## monoclinic Al7P6As in Cm
PBE0 results
theoretical Eg (direct): 3.173 eV

## tetragonal ordered Ge0.5Si0.5O2 in I4_1md
DFT (PBEsol) results
cell volume per atom: 8.8 A^3/atom

## rhombohedral ordered CdS0.5Se0.5 in R3m, +1.5% biaxial strain in the (0001) plane
Stillinger-Weber (force field) results
cell volume per atom: 26.8 A^3/atom

## trigonal ordered Sn0.5Si0.5C in P3m1, P3m1 order with 25% unlike pairs
mBJ results
theoretical band gap: 1.82 eV

## orthorhombic Al3Ga3N4As2 in Amm2, at 20 GPa
DFT (PBEsol) results
cell volume per atom: 12.6 A^3/atom

## SbBiNAs in R3m
DFT-LDA results
formation enthalpy: 0.27 eV per atom

## Bi2ScSbTe6, 2D sheet
DFT (PBEsol) results
hole eff. mass (directional harmonic avg.): 1.018 m_0

## rhombohedral ordered Ga0.5Al1.5O3 in R-3
MACE-MPA-0+D3(BJ) (machine-learned potential) results
bulk modulus B: 187 GPa

## orthorhombic Al3PAs2 in Imm2
DFT (PBEsol) results
remark: doubtful
effective mass of electrons: 0.31 m_0

## zinc-blende CdS in F-43m, +1.5% uniaxial strain along [111], other dimensions held
Stillinger-Weber (force field) results
remark: without LO-TO splitting
highest optical phonon frequency at Γ: 378 cm⁻¹
measured: CdS (F-43m): highest zone-centre phonon 246 cm⁻¹ (film, 4.1 nm, 100 K, in situ resonant Raman)

## AgCuAs2S2 in Pmn21, -3% biaxial strain in the (010) plane, other dimensions held
SevenNet-0 (machine-learned potential) results
strain energy Es: 13.44 meV atom⁻¹
mean biaxial stress (tension positive): -3.497 GPa

## Ag2PbGeTe4 in Ama2, -0.8% biaxial strain in the (001) plane
DFT (PBEsol) results
remark: doubtful: the gap is so narrow that the bands may be inverted
hole eff. mass (directional harmonic avg.): 0.158 m_0

## orthorhombic TaWN2 in Pmm2, +3% biaxial strain in the (010) plane, other dimensions held
DFT (PBE) results
min. optical phonon freq. at Γ (imag. as negative): 99.53 cm⁻¹

## SnTeSeO8 in P3m1, on the lattice of SnMoTeO8
DFT (PBE) results
effective mass of electrons: 0.33 m_0

## hexagonal Sr2Pd5Cd5 in P-6m2, +1.2% biaxial strain in the (0001) plane
PET-OMAD-S (machine-learned potential) results
cell volume per atom: 21.0 A^3/atom

## rock-salt LiH, +1.5% uniaxial strain along [110]
MACE-MPA-0 (machine-learned potential) results
cell volume per atom: 8.1 A^3/atom
measured: unstrained LiH (Fm-3m): volume 8.16 Å³/atom (diffraction)